{"compound": "PdPtAg10", "space_group": "C2/m", "method": "MS1", "computed bandgap [eV]": 0.00}
{"compound": "PdIn", "space_group": "P6/mmm", "experiment": "PdIn (B2, Pm-3m): band gap = 0 eV (a metal, no gap)", "method": "DFT-LDA", "computed bandgap [eV]": 0.00}
{"compound": "fluorite-type strontium chloride", "space_group": "Fm-3m", "system": "(111) plane strained biaxially by +2.4%", "experiment": "unstrained SrCl2 (Fm-3m): band gap = 7.5 eV", "method": "evGW0@r2SCAN", "computed bandgap [eV]": 7.96}
{"compound": "KAlS2", "space_group": "I-42d", "method": "rev-vdW-DF2", "computed bandgap [eV]": 3.56}
{"compound": "Cd5HgSe6", "space_group": "P31m", "method": "SOGGA11-X", "computed bandgap [eV]": 2.93}
{"compound": "wurtzite cadmium sulphide", "system": "-1% [1-100] uniaxial strain", "experiment": "unstrained CdS (P63mc): band gap = 2.4 eV (295 K)", "method": "r2SCAN meta-GGA", "computed bandgap [eV]": 1.59}
{"compound": "Rh2CdLi3", "space_group": "Cmmm", "method": "r2SCAN meta-GGA", "computed bandgap [eV]": 0.00}
{"compound": "scheelite-type hafnium germanate", "system": "(001) plane strained biaxially by +2.4%", "method": "DD-RSH-CAM+SOC", "computed bandgap [eV]": 7.24}
{"compound": "GaInPSb", "space_group": "I212121", "method": "M05-2X", "computed bandgap [eV]": 2.50}
{"compound": "Rb2MgGeTe4", "space_group": "I-42m", "system": "(100) plane strained biaxially by -1.6%", "method": "r2SCAN meta-GGA", "computed bandgap [eV]": 1.14}
{"compound": "KSbS2", "space_group": "C2/c", "system": "-1.5% [010] uniaxial strain", "experiment": "unstrained KSbS2 (C2/c): band gap = 1.67 eV (polycrystal, 300 K, database entry flagged as not calculated)", "method": "HSE06 hybrid DFT", "computed bandgap [eV]": 2.28}
{"compound": "W4Se5Te3", "space_group": "P3m1", "method": "rVV10", "computed bandgap [eV]": 0.48}